According to RPBE+D3, Mg_{In} in tetragonal InGaAl2N4 [P-42m] (1-in-4 replacement) has a calculated largest Eg near the Fermi energy of 2.054 eV and a calculated energy of the lowest unoccupied state relative to the highest occupied state of 0.000 eV. In the lab, bulk ZrGeTe (tetragonal ZrSiS-type (PbFCl-type), P4/nmm) shows a band gap of 0 eV (metallic, no gap). According to DFT-PBEsol, the (100) tetragonal ZrGeTe surface [P4/nmm] (5.8 Å thick film) has a calculated VBM–CBM gap of 0.00 eV. According to HSE03, the (11-20) rhombohedral ordered In0.6Al0.4As surface [R3m] (4.2 Å thick film) has a calculated smallest valence-to-conduction band gap at the same k-point of 2.377 eV. According to B3LYP, P_{S} (site 1 of 3) in trigonal ordered SnS1.5Se0.5 [P3m1] (1-in-12 replacement) has a net spin magnetisation per cell of 1 μ_B and a max. atomic spin moment ms of 0.229 μ_B. At the DFT-PBE level, trigonal ordered Ge0.25Si0.75 [P3m1] shows a calculated smallest valence-to-conduction band gap at the same k-point of 0.680 eV. According to DFT-PBE, S_{Se}× in tetragonal ordered PbS0.5Se0.5 [P4/nmm] (pure-element reservoirs, 32-atom supercell) has an E_form of 0.03 eV. At the HSEsol level, an atomically thin sheet of Al3BN4 shows an E_vac − E_CBM of 2.12 eV. According to PET-OMAD-S (machine-learned potential), tetragonal Cu2AlGaS4 [I-4] has an average volume per atom of 18.2 Å3/atom. According to vdW-DF2, the (10-10) surface of wurtzite CdS [P63mc] (14.5 Å film) (remark: doubtful: it includes the strain energy of another functional's geometry) has a surface formation energy of 0.45 J m⁻². According to r2SCAN+D3(BJ), triclinic Sn2Si2SSe7 [P1] has a calculated VBM–CBM gap of 2.03 eV. According to vdW-DF-C09, the (0001) lonsdaleite-type Sn surface (7.6 Å layer with hydrogen surface passivation) has an E_vac − E_CBM of 4.45 eV. At the PBE0@PBE level, V_{S}× (next to 1 Cd and 3 Zn) in trigonal CdZn2S2Se [P3m1] (supercell of 24 atoms) shows a calculated largest Eg near the Fermi energy of 2.258 eV and a calculated energy of the lowest unoccupied state relative to the highest occupied state of 2.258 eV. At the rev-vdW-DF2 level, the (10-10) 4H-SiC surface (8.0 Å layer with hydrogen surface passivation) shows an E_vac − E_CBM of 2.46 eV. According to PET-OMat-S (machine-learned potential), C_{N}× in trigonal Ti4Al2CN [P-3m1] (pure-element reservoirs, 32-atom supercell) has an E_form of 1.70 eV. At the DFT-PBE level, tetragonal BaRu2P2 [I4/mmm] shows a N(E) within ~0.4 eV of EF of 0.340 states/eV per atom. At the PET-OMat-S (machine-learned potential) level, Sc3Ga2N5 [Immm] shows an incompressibility of 193 GPa.